Computed values

Crystal & Functional & Result & observed \\
\hline
cubic double perovskite Ba$_{2}$NbO$_{6}$Y & AFQMC on the volume (with the RPA's size correction) & B$_{AFQMC}$ 148.9 GPa; AFQMC atomic volume 15.05 Å3/atom; volume correction ΔV/V from AFQMC -0.6 % & volume 14.99 Å³/atom (diffraction) \\
chalcopyrite GaLiTe$_{2}$ & r²SCAN+rVV10 & compression modulus 31 GPa & - \\